{"formula": "Ba3V4O13", "sg": "C2/c", "lab value": "Ba3V4O13 (C2/c): highest zone-centre phonon 967 cm⁻¹ (powder, nanostructure, Raman)", "xc": "r²SCANh", "remark": "without LO-TO splitting", "highest zone-center phonon frequency [cm⁻¹]": 991}
{"formula": "tetragonal Zn2GeSe4", "sg": "No. 121", "xc": "r²SCAN", "remark": "without LO-TO splitting", "highest zone-center phonon frequency [cm⁻¹]": 277}
{"formula": "hexagonal In2BP3O12", "sg": "No. 176", "xc": "r²SCANh", "remark": "without LO-TO splitting", "highest zone-center phonon frequency [cm⁻¹]": 1408}
{"formula": "orthorhombic BaY2O4", "sg": "No. 62", "xc": "HSE", "remark": "without LO-TO splitting", "highest zone-center phonon frequency [cm⁻¹]": 579}
{"formula": "monoclinic SrAl2O4", "sg": "No. 4", "xc": "r²SCAN0", "remark": "without LO-TO splitting", "highest zone-center phonon frequency [cm⁻¹]": 922}
{"formula": "rhombohedral Cd2MnSnO6", "sg": "No. 146", "xc": "r²SCAN", "remark": "without LO-TO splitting", "highest zone-center phonon frequency [cm⁻¹]": 641}
{"formula": "half-Heusler VCoGe", "xc": "r²SCAN", "remark": "without LO-TO splitting", "highest zone-center phonon frequency [cm⁻¹]": 300}
{"formula": "tetragonal CuZn2AlS4", "sg": "No. 121", "xc": "r²SCANh", "remark": "without LO-TO splitting", "highest zone-center phonon frequency [cm⁻¹]": 440}
{"formula": "polar orthorhombic ZrO2", "lab value": "ZrO2 (monoclinic, P21/c): highest zone-centre phonon 753 cm⁻¹ (powder, Raman spectroscopy)", "xc": "PBE0", "remark": "without LO-TO splitting", "highest zone-center phonon frequency [cm⁻¹]": 735}
{"formula": "Ag3TaTe4", "sg": "P-43m", "xc": "r²SCAN+rVV10", "remark": "without LO-TO splitting", "highest zone-center phonon frequency [cm⁻¹]": 199}
{"formula": "orthorhombic SrGa2B2O7", "sg": "No. 63", "xc": "r²SCANh", "remark": "without LO-TO splitting", "highest zone-center phonon frequency [cm⁻¹]": 1416}
{"formula": "orthorhombic In2W3O12", "xc": "HSE", "remark": "without LO-TO splitting", "highest zone-center phonon frequency [cm⁻¹]": 1055}